First-principles data

When tetragonal Cs2Tc3FeAs4 (P4/nmm, #129) is calculated with DFT (r2SCAN), the largest atomic magnetic moment is 2.82 Bohr magnetons, the magnetic polarization J is 0.00 T, the absolute value of the spin polarization at E_F is 0.0 % and the E(lowest non-FM order) − E(FM) is -235 meV per magnetic atom.

When tetragonal Sr3Cu2Cr2O5S2 (I4/mmm, #139) is calculated with DFT (r2SCAN), the density is 5.37 g/cm^3 and the cohesive energy per atom is 5.03 eV/atom.

We ran DFT (PBE) on Na3CO2I3 (Cmcm) and found that its total magnetic moment per atom is 0.00 Bohr magnetons per atom.

Experimentally, Li2Ca (P63/mmc) has a formation enthalpy of -8.1 kJ/mol (by solution calorimetry). We ran DFT (r2SCAN) on tetragonal Li2Ca (I4/mmm, #139) and found that its enthalpy of formation is 0.01 eV/atom.